First-principles data

HSE06 predicts that monoclinic Cs1 F4 Sb1 (100) (C2, monoclinic) (7.5 Å thick layer) has an E_vac − E_CBM of 1.85 eV. PBEsol predicts that Cd2HfTiO6 (R3) has a me* of 0.75 m_e. r²SCAN gives a neutral antimony vacancy (VSb) (site 1 of 6) in triclinic As1 Ga2 In5 Sb6 (P1, triclinic) (28-atom host supercell, chemical potentials taken from the elemental phases) (remark: doubtful) a defect formation energy of 2.91 eV. r²SCAN predicts that tetragonal Cd1 O5 Zn4 (100) (I-4, tetragonal) (11.0 Å thick layer) has an E_vac − E_CBM of 4.98 eV. r2SCAN-L predicts that A15 Cr3Rh (Pm-3n) has a D(E) averaged from about 0.4 eV below to about 0.4 eV above EF of 1.450 states/eV per atom. r2SCAN+rVV10 predicts that a neutral nickel vacancy (VNi) in tetragonal K1 Na2 Ni1 O2 (I4/mmm, tetragonal) (30-atom simulation cell) has a D(E) averaged from about 0.4 eV below to about 0.4 eV above EF of 0.198 states/eV per atom, a spin polarization near EF of -99.01 %, a total magnetic moment per cell of 5 μ_B and a largest on-site spin moment of 0.951 μ_B. EAM (force field) gives trigonal Ag1 Pt1 (P-3m1, trigonal) an average volume per atom of 15.8 Å³ per atom. HSE06 gives Ba8Zn3HgO12 (P1) a formation energy from the elements of -2.20 eV atom⁻¹. r²SCAN predicts that MnB (Cmcm) has an a-axis lattice constant of 2.972 Å, a unit-cell edge length b of 7.624 Å and a c of 2.945 Å. In experiments on MnB (Cmcm), a = 3.01, b = 7.639, c = 2.942 Å (single crystal, single-crystal X-ray diffraction, on the paper's own axes). PBEsol gives monoclinic Co3 Mo2 Rh3 (Pm, monoclinic) a net spin moment of 0.18 μ_B/atom. r²SCAN predicts that orthorhombic Ca1 Cu1 La1 Ni1 (010) (Amm2, orthorhombic) (7.9 Å thick layer) has a D(E) averaged from about 0.2 eV below to about 0.2 eV above EF of 0.866 states/eV per atom. HSEsol predicts that a free-standing 2D crystal of orthorhombic Br2 F1 Y1 (Immm, orthorhombic) (N = 3 layers) has an E_vac − E_CBM of 3.45 eV. PBEsol predicts that neutral antisite lead on the strontium sublattice (PbSr) in tetragonal Pb1 Se5 Sr4 (I4/m, tetragonal) (30-atom simulation cell) has a computed widest DOS gap near the Fermi level EF of 2.084 eV and a computed gap between the highest occupied and lowest unoccupied levels of 2.084 eV. PBEsol gives In substituting for Si (4-fold site) in Zr2NiSi2 (C2/m) (1 in 12) (remark: doubtful: the average over energy may be far from the value at the Fermi level itself, and can even change the other way) a D(E) averaged from about 0.4 eV below to about 0.4 eV above EF of 0.553 states/eV per atom. optPBE-vdW predicts that a lead substitutional on indium (PbIn) (site 2 of 2) in tetragonal In3 Mg12 Rh1 (P4/mmm, tetragonal) (1-in-6 replacement) has a D(E) averaged from about 0.4 eV below to about 0.4 eV above EF of 0.430 states/eV per atom. r²SCAN gives a neutral germanium vacancy (Vac(Ge)) in cubic Al1 Ge1 V6 (Pm-3, cubic) (32-atom simulation cell) an average outward displacement of the defect's nearest neighbors of 0.016 Å and a maximum atomic displacement in the host lattice of 0.021 Å. r2SCAN+D3(BJ) predicts that orthorhombic Al1 As2 Ga1 (Imm2, orthorhombic) has an average volume per atom of 18.3 Å³ per atom. rev-vdW-DF2 predicts that the neutral indium self-interstitial (In(i)) in triclinic Al1 Ga3 In3 Sb7 (P1, triclinic) (28-atom host supercell, chemical potentials taken from the elemental phases) (remark: doubtful: it includes the strain energy of another functional's geometry) has a defect formation energy of 1.57 eV. r2SCAN+rVV10 predicts that Li substituting for Ag in Ca4MgAg (P4/mmm) (1 in 4) has a D(E) averaged from about 0.4 eV below to about 0.4 eV above EF of 0.863 states/eV per atom. PBEsol gives a thin (010)-oriented layer of Hf3 In2 Pd1 Pt2 Zn1 (film thickness ca. 13 Å, Miller–Bravais indices {10-10} in the hexagonal parent, Al substitution at the outermost In positions) a mean nearest-neighbour distance of 2.646 Å, a thickness excluding van der Waals radii of 10.91 Å and a distance from a substituent to the closest unsubstituted atom of the slab of 2.584 Å. AM05 predicts that tetragonal Ga1 Sb1 Zr4 (P4/mcc, tetragonal) has a D(E) averaged from about 0.4 eV below to about 0.4 eV above EF of 0.716 states/eV per atom. PBEsol+DMFT predicts that NbW3C4 (Fmm2) has a largest screened d-shell local moment in the paramagnetic phase of 0.067 μ_B, a largest instantaneous d-shell magnetic moment of 1.652 μ_B and a quasiparticle mass enhancement of 1.014. PBEsol gives monoclinic As3 Ba1 (010) (P21/c, monoclinic) (15.7 Å thick layer) a surface formation energy of 0.47 J/m2. HSE06 predicts that a nitrogen substitutional on oxygen (NO) (site 7 of 8) in monoclinic Ge2 Hf1 O8 Ti1 (Pm, monoclinic) (1-in-32 replacement) has a ΔE_sub of 4.59 eV.